Calculated properties

According to PET-OMat-S (machine-learned potential), Na2Ga2OSe3 in C2 (-0.5% uniaxial strain along [010]) has an atomic volume of 23.3 Å^3/atom. According to r2SCAN, CuAl5 in Pmmm has an atomic volume of 15.1 Å^3/atom. At the r2SCAN level, Ni<sub>2</sub>V<sub>2</sub>GeSi in P4mm shows an atomic volume of 12.5 Å^3/atom. At the r2SCAN level, Zn<sub>3</sub>Ag<sub>2</sub>CuPd<sub>6</sub> in P-1 shows an atomic volume of 14.7 Å^3/atom. At the r2SCAN+D3(BJ) level, HfS2 in R-3m (at 0.5 GPa) shows an atomic volume of 22.3 Å^3/atom. At the r2SCAN level, CoPdAg2In in P3m1 shows an atomic volume of 18.2 Å^3/atom. According to PET-OMat-S (machine-learned potential), Pd<sub>5</sub>LaP in P4/mmm has an atomic volume of 17.5 Å^3/atom. According to PBEsol, PbSi<sub>5</sub> in C2/m (+1.2% (001) biaxial strain) has an atomic volume of 23.1 Å^3/atom. According to Hartree-Fock, BiNa<sub>4</sub>K<sub>2</sub>As in Pmm2 has an atomic volume of 36.3 Å^3/atom. According to PET-OMat-S (machine-learned potential), CaReF6 in R-3 (-2% biaxial strain in the (11-20) plane) has an atomic volume of 17.9 Å^3/atom. According to HISS, Mo<sub>3</sub>TaTi<sub>2</sub> in Cmmm has an atomic volume of 15.9 Å^3/atom. At the rSCAN level, Al<sub>3</sub>Ta<sub>2</sub> in P4/m shows an atomic volume of 16.2 Å^3/atom. At the LDA level, Ca<sub>3</sub>Si<sub>5</sub> in P-62m shows an atomic volume of 20.8 Å^3/atom. At the HSE06 level, ordered InP<sub>0.75</sub>Sb<sub>0.25</sub> in Pmm2 shows an atomic volume of 27.8 Å^3/atom. According to r2SCAN, HfSe in F-43m has an atomic volume of 26.2 Å^3/atom. At the PET-MAD-S 1.6 (machine-learned potential) level, HfTeH<sub>2</sub> in R3m shows an atomic volume of 14.1 Å^3/atom. At the r2SCAN+D3(BJ) level, In<sub>4</sub>N<sub>2</sub>PAs in I-42m shows an atomic volume of 20.5 Å^3/atom. At the AM05 level, V<sub>2</sub>HfO in Cmmm shows an atomic volume of 12.8 Å^3/atom. At the PBEsol level, In<sub>3</sub>CdBa in I-4m2 (uniaxial [100] strain of -2%) shows an atomic volume of 28.0 Å^3/atom. According to PBEsol, AgNaF<sub>2</sub> in P6<sub>3</sub>/mmc has an atomic volume of 13.2 Å^3/atom. At the LDA level, ordered Mg<sub>0.5</sub>Zn<sub>0.5</sub>O in P-3m1 (uniaxial [0001] strain of -0.5%) shows an atomic volume of 9.2 Å^3/atom. According to MACE-MPA-0+D3(BJ) (machine-learned potential), CaBiAsO6 in P312 has an atomic volume of 13.3 Å^3/atom. At the r2SCAN level, PbZrO3 in R-3 shows an atomic volume of 17.4 Å^3/atom. In experiments on PbZrO3 (Pbam), the volume is 14.25 Å³/atom (300 K, diffraction). At the LDA level, AlGa<sub>5</sub>P<sub>2</sub>As<sub>4</sub> in R3 (uniaxial [1-100] strain of +1.2%) shows an atomic volume of 21.7 Å^3/atom.